- LaScO3 [P3m1]: HSE06 calculated band gap 5.16 eV [measured: LaScO3 (Pnma): band gap = 6.0 eV (onset of optical conductivity)]
- TaHf<sub>2</sub>NbGe<sub>4</sub> [Pmmm], -1.2% (001) biaxial strain: PBE+D3(BJ) volume 17.1 Å³/atom
- HfZrSi<sub>2</sub>O<sub>8</sub> [I-4m2], under 6 GPa pressure: r2SCAN volume 10.6 Å³/atom
- Ni<sub>2</sub>AlAs [Pmc2<sub>1</sub>], -3% (010) biaxial strain: AM05 density of states within about 0.2 eV of the Fermi level 0.362 states/eV per atom, energy relative to the unstrained cell 13.30 meV/atom, mean in-plane stress, positive in tension -5.820 GPa
- Ni<sub>4</sub>AgCuSn<sub>2</sub> [R-3m], uniaxially strained by +1.5% along [0001]: LDA density of states within about 0.2 eV of the Fermi level 0.519 states/eV per atom
- HfZr<sub>4</sub>AlN<sub>6</sub> [Pm]: MACE-MPA-0 (machine-learned potential) (remark: without LO-TO splitting) highest zone-center phonon 550 cm-1
- KCo2In9 [P6/mmm], at 0.5 GPa: PBE volume 24.1 Å³/atom [measured: KCo2In9 (P6/mmm) at ambient pressure: volume = 23.63 Å³/atom (293 K, diffraction)]
- CoCu<sub>3</sub> [P-6m2]: EAM (force field) volume 11.8 Å³/atom
- L12 PaIr<sub>3</sub>, +2.4% (001) biaxial strain: r2SCAN (remark: without LO-TO splitting) highest zone-center phonon 160 cm-1
- CsKH6GeO6 [R3]: SevenNet-0 (machine-learned potential) (remark: without LO-TO splitting) highest zone-center phonon 3556 cm-1
- ordered Zr<sub>0.5</sub>Ti<sub>0.5</sub>N [C2/m], C2/m-ordered: LAK density of states within about 0.4 eV of the Fermi level 0.382 states/eV per atom
- ordered Sn<sub>0.5</sub>Si<sub>0.5</sub>O<sub>2</sub> [I-4m2]: PBEsol (remark: without LO-TO splitting) highest zone-center phonon 847 cm-1